InGaO3 in R32, +0.5% biaxial strain in the (0001) plane by PBEsol (remark: doubtful) -> direction-averaged hole mass m_h (harmonic mean) 2.333 m₀
CuO in P4_2/mmc, no. 131, P = 2 GPa by RPBE -> volume 11.5 A^3/atom [measured: CuO (C2/c) at ambient pressure: volume 10.13 Å³/atom (diffraction)]
Ge8SSe7 in Cm, no. 8, under biaxial strain of +2.4% in the (001) plane, other dimensions fixed by optB88-vdW -> effective mass of electrons 0.27 m₀
SnSSe in P3m1, no. 156, +1.2% uniaxial strain parallel to [1-100] by PBEsol+D3 -> calculated lowest direct bandgap 0.844 eV
MoWS2Se2 in P-6m2, no. 187, biaxially strained by -0.5% in the (0001) plane by r²SCAN+D3(BJ) -> lowest zone-center optical phonon frequency (negative if imaginary) 28.38 cm⁻¹
AlRuCo2 in Fm-3m, no. 225 by PBEsol -> net magnetization 1.01 μ_B/atom
RhRu3 in P-6m2, no. 187, biaxially strained by -1% in the (0001) plane by PET-MAD-S 1.6 (machine-learned potential) -> volume 13.4 A^3/atom
Pb2Cs2Br5I in Cmmm, no. 65, biaxially strained by -0.8% in the (010) plane by LDA -> volume 39.1 A^3/atom
TiSO5 in Pnma, no. 62, biaxially strained by +0.8% in the (100) plane by PET-OMAD-S (machine-learned potential) -> total energy per atom referenced to zero strain 0.865 meV atom⁻¹, avg. in-plane stress (+ = tension) 1.261 GPa
CdPbSSe in R3m, no. 160 by LDA (VWN) -> direction-averaged hole mass m_h (harmonic mean) 0.417 m₀
V2NbTaO10 in Pm, no. 6 by PET-OMAD-S (machine-learned potential) -> lowest zone-center optical phonon frequency (negative if imaginary) 11.33 cm⁻¹
MnCoSn2 in Fm-3m, -2.4% biaxial strain in the (111) plane by WC (remark: not the ground state) -> DOS near E_F (about ±0.2 eV) 0.741 states/eV per atom, Fermi-surface average of v_F 2.285 10⁵ m/s, spin polarization around the Fermi energy 50.35 %, largest local spin magnetic moment μ_spin 0.337 μ_B
Pt2LaSi in R-3m, no. 166 by PBEsol -> volume 19.9 A^3/atom
ZrGe3O8 in C222, +0.5% biaxial strain in the (001) plane by PBE -> cell parameter a 5.424 Å, b-axis length 9.756 Å, c-axis length 5.386 Å, calculated density 5.093 g/cm^3, average nearest-neighbor distance ⟨d_NN⟩ 1.933 Å, shortest bond length from Ge to its first coordination sphere 1.898 Å
Al5Pt in P4/mmm, no. 123 by LDA -> calculated energy band gap 0.00 eV
InAl3As4 in P-43m, no. 215, -0.5% uniaxial strain parallel to [110] by r2SCAN -> calculated energy band gap 1.87 eV